Mg2RuH6 in Fm-3m, at 3 GPa by DFT (PBEsol) -> calculated lowest direct bandgap 3.012 eV
Lu9ZnGa2 in Cmmm by r2SCAN meta-GGA -> DOS near EF (about ±0.4 eV) 0.921 states/eV per atom, Voigt–Reuss–Hill shear modulus 38.87 GPa, Hill Young's modulus EH 95.17 GPa, ν (Hill average) 0.224, longitudinal sound velocity vl (polycrystalline) 3.346 km/s, polycrystalline transverse sound velocity 1.995 km/s
FeNiZn4Cd2 in P4/mmm by MACE-MPA-0 (machine-learned potential) -> minimum optical phonon frequency ω_min at the Γ point (imaginary modes negative) 43.89 cm-1
CoNi4Ru3 in Cmm2 by PET-OMat-S (machine-learned potential) -> E_f 0.11 eV per atom
LiScRhPt in F-43m, on the lattice of MgScRhPt by vdW-DF-C09 -> calculated VBM–CBM gap 0.00 eV
AlN in Fm-3m, -3% uniaxial strain along [110], other dimensions held by r2SCAN meta-GGA -> calculated lowest direct bandgap 6.840 eV [measured: AlN (F-43m): smallest direct gap 5.93 eV (film, spectroscopic ellipsometry)]
AuNiF6 in P-3 by r2SCAN meta-GGA -> E_f -1.48 eV per atom
Ag2CuSbTe4 in I-42m by BEEF-vdW -> E_f -0.03 eV per atom